According to rVV10, Hf3S4Te2 (space group C2/m, No. 12) has a formation energy from the elements of -1.35 eV atom⁻¹. According to r²SCAN+SOC, the Sn2In3RhSc3(10-10) surface (space group P-62m, No. 189) (19.0 Å thin film) has a work function Φ of 3.90 eV. At the HSE06 level, substitutional bismuth on the hafnium site in HfLa2CaO6 (space group R3, No. 146) (1 of 4 replaced) (remark: doubtful: two programs disagree under PBEsol) shows a ΔE_sub of 8.91 eV. According to PBEsol, a neutral platinum antisite on the zirconium site in PtV3Zr2 (space group P63/mmc, No. 194) (calculated in a cell of 36 atoms) has a near-Fermi-level density of states (DOS, window half-width ≈ 0.4 eV) of 1.032 states/eV per atom. At the HSE06 level, the NbLi3O4(010) surface (space group Pmn21, No. 31) (11.2 Å thin film) shows a surface energy of 0.43 J/m2. At the r²SCAN+SOC level, a neutral Cu-on-Si antisite in Ba2CuGeSi2 (space group Fmmm) (24-atom cell, from the pure elements) (remark: doubtful: it includes the strain energy of another functional's geometry) shows a defect formation energy of 1.46 eV. According to r²SCAN+SOC, PtV (space group P4/mmm, No. 123) has a near-Fermi-level density of states (DOS, window half-width ≈ 0.2 eV) of 0.616 states/eV per atom and an avg. Fermi velocity v_F of 4.915 10⁵ m/s. According to LDA, the Al2Ni2Y(100) surface (space group I4/mmm, No. 139) (4.0 Å thin film) (remark: doubtful: it includes the strain energy of another functional's geometry) has a surface energy of 1.68 J/m2. At the PBEsol level, Ti3ZrSi4O16 (space group C2, No. 5) (remark: doubtful: it relaxed to a cell whose proportions differ from the given one's by over 8%) shows a formation energy from the elements of -2.94 eV atom⁻¹. At the PBEsol level, the (110) surface of Sc5IrIn4 (space group P4/mmm) (4.5 Å film) shows a magnetic moment of 0.00 μ_B/atom. At the r2SCAN level, the (101) surface of Ta3Nb2Au (space group P4/mmm) (12.6 Å film) shows a surface energy of 2.47 J/m2. At the PBEsol level, the chalcopyrite Ga2AsSb(110) surface (6.3 Å thin film) shows an ionization potential of 4.74 eV. According to HSE06, β-CdC2O4 has a theoretical widest DOS gap near the Fermi level E_F of 5.241 eV and a theoretical HOMO-LUMO gap of 5.241 eV. According to LDA, In substituting for Zn (site 2 of 2) in MgCdZnSe3 (space group P3m1) (1 in 6) (remark: doubtful) has a net magnetic moment of the simulation cell (spin only) of 0.013 μ_B and a largest local magnetic moment (spin contribution) of 0.002 μ_B. At the r2SCAN level, a neutral nickel vacancy defect (site 1 of 3) in Ni3Co2IrSi6 (space group Pmm2, No. 25) (calculated in a cell of 48 atoms) shows a near-Fermi-level density of states (DOS, window half-width ≈ 0.4 eV) of 0.257 states/eV per atom, a spin polarization around the Fermi energy of -20.90 %, a net magnetic moment of the simulation cell (spin only) of 4.534 μ_B and a largest local magnetic moment (spin contribution) of 0.737 μ_B. At the rev-vdW-DF2 level, a sheet of HfZrS2Se2 (space group Cm) (3 layers) shows a theoretical electronic band gap of 0.69 eV. At the HSE06 level, substitutional scandium on the titanium site (site 1 of 2) in hexagonal TiBaO3 (space group P63/mmc, No. 194) (1 of 6 replaced) (remark: doubtful: it includes the strain energy of another functional's geometry) shows a ΔE_sub of 1.83 eV. According to r²SCAN+SOC, substitutional niobium on the hafnium site (14-fold site) in CoHf6P2 (space group P31m, No. 157) (1 of 18 replaced) (remark: doubtful: it includes the strain energy of another functional's geometry) has a ΔE_sub of 0.08 eV. At the PET-MAD-S 1.6 (machine-learned potential) level, substitutional copper on the ruthenium site in AlRu2Si (space group P4/mmm, No. 123) (1 of 16 replaced) shows a ΔE_sub of 0.84 eV. At the TM level, the (010) surface of PdNiTe (space group Pnma) (3.7 Å film) shows an ionization potential of 4.55 eV. At the rev-vdW-DF2 level, a neutral sulfur vacancy defect (next to 2 Ta and 1 W) in WTaS4 (space group Pmmn, No. 59) (vs. pure elements, 24 atoms/cell) (remark: doubtful: it includes the strain energy of another functional's geometry) shows a defect formation energy of 3.26 eV. According to LDA, the AlY(110) surface (space group Pm-3m, No. 221) (5.0 Å thin film) has a near-Fermi-level density of states (DOS, window half-width ≈ 0.2 eV) of 0.798 states/eV per atom. At the HSE06 level, the V2Sr2O7(110) surface (space group C2/m, No. 12) (5.9 Å thin film) shows a theoretical electronic band gap of 4.98 eV. Experimentally, bulk V2Sr2O7 (P-1) has a band gap of 2.97 eV (powder, UV-visible absorption edge). At the LDA level, the (11-20) surface of Zr2TiN (space group P63/mmc) (7.9 Å film) shows a near-Fermi-level density of states (DOS, window half-width ≈ 0.2 eV) of 1.052 states/eV per atom.